{"formula": "CsRb2MnO4", "sg": "I-42m", "case": "at 1.5 GPa", "xc": "DFT-LDA", "computed band gap [eV]": 0.97}
{"formula": "δ-gallium(II) selenide", "case": "-2.4% uniaxial strain parallel to [1-100]", "xc": "SOGGA11", "computed band gap [eV]": 1.29, "experiment": "GaSe (P63mc): band gap = 3.5 eV (film, 1 layer, 77 K, scanning tunnelling spectroscopy)"}
{"formula": "zinc indium selenide (ZnIn2Se4)", "case": "isolated sheet, at the lattice parameters of ZnIn2S4", "xc": "GGA-PBEsol", "computed band gap [eV]": 0.00}
{"formula": "vanadium cobalt silicide VCoSi", "sg": "Pnma", "case": "strained +3.6% in shear between [100] and [010]", "xc": "r²SCAN", "computed band gap [eV]": 0.00}
{"formula": "intermetallic TaPt5", "sg": "C2/m", "xc": "DFT-LDA", "computed band gap [eV]": 0.00}
{"formula": "Cu4NiPt3Sc4Sn4", "sg": "P-43m", "xc": "GGA-PBEsol", "computed band gap [eV]": 0.00}
{"formula": "L10 FeNi", "case": "-2.4% uniaxial strain parallel to [001]", "xc": "WC", "computed band gap [eV]": 0.00}
{"formula": "W2TiMoS8", "sg": "P3m1", "case": "+1.6% biaxial strain in the (0001) plane", "xc": "rev-vdW-DF2", "computed band gap [eV]": 0.00}
{"formula": "MgMn3SSeTe2", "sg": "Cm", "xc": "GGA-PBEsol", "computed band gap [eV]": 0.00}
{"formula": "W3VMn8", "sg": "P3m1", "case": "-1.2% biaxial strain in the (0001) plane", "xc": "GGA-PBEsol", "computed band gap [eV]": 0.00}
{"formula": "vanadium telluride V3Te4", "sg": "C2/m", "xc": "PBEsol+DMFT", "computed band gap [eV]": 0.00}
{"formula": "Lu4Se3Si", "sg": "I4/mmm", "case": "at the lattice parameters of Y4SiSe3", "xc": "HSE", "computed band gap [eV]": 0.00}
{"formula": "hafnium nitride Hf3N2", "sg": "R-3c", "xc": "revTPSS", "computed band gap [eV]": 0.00}
{"formula": "intermetallic Rh2CoAl3", "sg": "Cmmm", "xc": "BEEF-vdW", "computed band gap [eV]": 0.00}
{"formula": "C7H5Br2NO2", "sg": "P-1", "xc": "OFR2", "computed band gap [eV]": 2.71}
{"formula": "ordered CaAuGa1.5Al0.5", "sg": "Cm", "case": "P = 2 GPa", "xc": "optB86b-vdW", "computed band gap [eV]": 0.00}
{"formula": "Ca2RuAuO6", "sg": "R3", "xc": "PBEsol+DMFT", "computed band gap [eV]": 0.00}
{"formula": "Ge3Bi2Te6", "sg": "R3m", "case": "+1.5% uniaxial strain along [11-20], other dimensions held", "xc": "r2SCAN+rVV10", "computed band gap [eV]": 0.00, "experiment": "unstrained Ge3Bi2Te6 (R-3m): band gap = 0.24 eV (0 K, intrinsic conductivity against temperature)"}
{"formula": "magnesium hafnium nitride MgHfN2", "sg": "P3m1", "case": "-1.5% equibiaxial strain in (11-20), other strain components zero", "xc": "GLLB-SC", "computed band gap [eV]": 4.30}
{"formula": "BaPb2Te3", "sg": "P-3m1", "case": "+0.5% biaxial strain in the (0001) plane", "xc": "GW (G0W0 from HSE06)", "computed band gap [eV]": 1.96}
{"formula": "Cs2MnFeC6N6", "sg": "Fm-3m", "xc": "r²SCAN", "computed band gap [eV]": 2.93}
{"formula": "cesium hexafluoroosmate(V) (CsOsF6)", "sg": "R-3m", "case": "+1% axial strain along [1-100] at fixed cross-section", "xc": "AM05", "computed band gap [eV]": 1.13}
{"formula": "Cl5STl2V", "sg": "I4mm", "case": "(001) biaxial strain, ε = +2%", "xc": "TASK", "remark": "doubtful: the result may owe much to the strain of another method's geometry", "computed band gap [eV]": 1.18}
{"formula": "NaAg2LaP2", "sg": "P-3m1", "xc": "GGA-PBEsol", "computed band gap [eV]": 0.00}